1. 4H-tin disulfide: LDA elastic modulus C33 40.03 GPa, elastic modulus C44 16.20 GPa
2. MgAl2As2 (space group R-3m, #166): PBE+D3(BJ) elastic modulus C33 127.3 GPa, elastic modulus C44 29.29 GPa
3. beta-GaS (space group P63/mmc), on the lattice of GaSe: rev-vdW-DF2 elastic modulus C33 4.76 GPa, elastic modulus C44 5.21 GPa, ν (Hill average) 0.103; vs lab value: unstrained GaS (P63/mmc): C44 = 9.96 GPa; unstrained GaS (β, P63/mmc): C33 = 36.4 GPa (neutron scattering)
4. CsKF2 (space group R-3m, #166), under 2 GPa pressure: PBEsol elastic modulus C33 52.66 GPa, elastic modulus C44 23.60 GPa, ν (Hill average) 0.318, longitudinal wave velocity of the polycrystalline aggregate 3.795 km/s, transverse elastic wave velocity in the polycrystal 1.960 km/s, θD from elastic constants 236.5 K
5. CuAu-ordered Ga2AsSb: r2SCAN elastic modulus C33 100.8 GPa, elastic modulus C44 49.46 GPa, ν (Hill average) 0.237, hardness (Vickers, empirical estimate) 6.010 GPa, longitudinal wave velocity of the polycrystalline aggregate 4.617 km/s, transverse elastic wave velocity in the polycrystal 2.710 km/s
6. Li2CuBr3 (space group P-3m1, #164): PBE+D3(BJ) elastic modulus C33 62.58 GPa, elastic modulus C44 18.57 GPa, ν (Hill average) 0.289, longitudinal wave velocity of the polycrystalline aggregate 3.761 km/s, transverse elastic wave velocity in the polycrystal 2.049 km/s, θD from elastic constants 252.9 K
7. 6H-ZnS (space group P63mc), started as P63mc (form 2): PBE elastic modulus C33 133.8 GPa, elastic modulus C44 28.53 GPa, E − EWZ -1.89 meV atom⁻¹
8. RbSrBr2I (space group P4/mmm, #123): PBE+D3(BJ) elastic modulus C33 39.23 GPa, elastic modulus C44 3.72 GPa
9. magnesium silicon nitride (MgSiN2) (space group P3m1, #156): PBEsol elastic modulus C33 324.0 GPa, elastic modulus C44 57.98 GPa
10. PbSnPCl (space group R3m, #160): PBEsol elastic modulus C33 55.13 GPa, elastic modulus C44 29.51 GPa
11. wurtzite zinc selenide (space group P63mc, #186): PBE elastic modulus C33 113.2 GPa, elastic modulus C44 22.25 GPa
12. titanium disulfide (TiS2) (space group P-3m1, #164), lattice fixed to that of SnS2: PBE+D3(BJ) elastic modulus C33 5.37 GPa, elastic modulus C44 8.12 GPa, ν (Hill average) -0.024
13. CdAlS2F (space group P4/mmm, #123), lattice fixed to that of PbAlS2F: LDA elastic modulus C33 166.8 GPa, elastic modulus C44 24.67 GPa
14. MgCd3 (space group P-6m2, #187): PBE elastic modulus C33 65.21 GPa, elastic modulus C44 8.98 GPa, ν (Hill average) 0.399, longitudinal wave velocity of the polycrystalline aggregate 2.840 km/s, transverse elastic wave velocity in the polycrystal 1.166 km/s, θD from elastic constants 139.4 K
15. gallium phosphide (GaP) (space group P63/mmc, #194): r2SCAN+rVV10 elastic modulus C33 17.59 GPa, elastic modulus C44 2.44 GPa, ν (Hill average) 0.303; vs lab value: GaP (F-43m): Poisson's ratio = 0.31 (single crystal)
16. BiI3 (space group P-31m): LDA elastic modulus C33 18.67 GPa, elastic modulus C44 4.81 GPa, ν (Hill average) 0.279
17. SrCu2S2 (space group I4/mmm, #139), lattice fixed to that of BaCu2S2: r2SCAN elastic modulus C33 106.5 GPa, elastic modulus C44 4.26 GPa, ν (Hill average) 0.372
18. AlGaN2 (space group P4/mmm, #123): PBE+D3 elastic modulus C33 389.0 GPa, elastic modulus C44 256.2 GPa, ν (Hill average) 0.195, longitudinal wave velocity of the polycrystalline aggregate 9.186 km/s, transverse elastic wave velocity in the polycrystal 5.652 km/s, θD from elastic constants 892.8 K
19. ScBN2 (space group P4/mmm, #123): PBE elastic modulus C33 325.6 GPa, elastic modulus C44 109.5 GPa
20. Cu2GaAlO4 (space group P-3m1, #164): PBEsol elastic modulus C33 538.9 GPa, elastic modulus C44 33.50 GPa
21. CdZn3Te4 (space group P3m1, #156): PBE elastic modulus C33 81.16 GPa, elastic modulus C44 15.84 GPa
22. alpha-quartz germanium dioxide: r2SCAN elastic modulus C33 111.3 GPa, elastic modulus C44 34.63 GPa, ν (Hill average) 0.231, longitudinal wave velocity of the polycrystalline aggregate 4.263 km/s, transverse elastic wave velocity in the polycrystal 2.523 km/s, θD from elastic constants 348.7 K; vs lab value: C33 = 118.8 GPa (single crystal, Brillouin scattering), C44 = 38.6 GPa (single crystal, Brillouin scattering), longitudinal speed of sound = 4.1 km/s (α-quartz, polycrystal), transverse speed of sound = 2.55 km/s (α-quartz, polycrystal); GeO2 (amorphous): Poisson's ratio = 0.21, Debye temperature = 309 K (low-temperature limit)
23. scandium phosphate (ScPO4) (space group I-4, #82): PBE+D3(BJ)-ATM elastic modulus C33 29.08 GPa, elastic modulus C44 1.71 GPa, ν (Hill average) 0.200, longitudinal wave velocity of the polycrystalline aggregate 2.856 km/s, transverse elastic wave velocity in the polycrystal 1.748 km/s, θD from elastic constants 210.7 K
24. InGaAs2 (space group P-4m2, #115), lattice fixed to that of InGaP2: PBE elastic modulus C33 121.9 GPa, elastic modulus C44 41.45 GPa, ν (Hill average) 0.345, longitudinal wave velocity of the polycrystalline aggregate 4.781 km/s, transverse elastic wave velocity in the polycrystal 2.323 km/s, θD from elastic constants 271.2 K
25. Cd2BeS2Se (space group P3m1): PBE elastic modulus C33 125.7 GPa, elastic modulus C44 15.77 GPa, orientationally averaged effective hole mass (harmonic average) 0.327 mₑ
26. ThAsTe (space group P4/nmm, #129): r2SCAN elastic modulus C33 114.5 GPa, elastic modulus C44 44.27 GPa, ν (Hill average) 0.290, longitudinal wave velocity of the polycrystalline aggregate 3.845 km/s, transverse elastic wave velocity in the polycrystal 2.092 km/s, θD from elastic constants 229.5 K
27. W2MoCrN4 (space group P-3m1, #164): LDA (remark: doubtful) elastic modulus C33 859.5 GPa, elastic modulus C44 258.9 GPa, ν (Hill average) 0.244, longitudinal wave velocity of the polycrystalline aggregate 7.704 km/s, transverse elastic wave velocity in the polycrystal 4.485 km/s, θD from elastic constants 702.6 K
28. rutile TiO2 (space group P42/mnm): r2SCAN elastic modulus C33 516.9 GPa, elastic modulus C44 128.0 GPa, ν (Hill average) 0.282; vs lab value: C33 = 480 GPa, C44 = 123.8 GPa (single crystal, 300 K), Poisson's ratio = 0.27 (rutile)
29. Cs2Rb2Cl3Br (space group P4mm): PBE elastic modulus C33 33.95 GPa, elastic modulus C44 3.64 GPa
30. MgI2 (space group R-3m): revPBE+D3 elastic modulus C33 33.58 GPa, elastic modulus C44 8.55 GPa, ν (Hill average) 0.251
31. sodium tetraiodoindate (NaInI4) (space group P3m1, #156): PBE+D3(BJ) elastic modulus C33 31.14 GPa, elastic modulus C44 6.23 GPa
32. NbSeTe (space group P63mc): PBE+D3(BJ) elastic modulus C33 75.52 GPa, elastic modulus C44 9.01 GPa, ν (Hill average) 0.285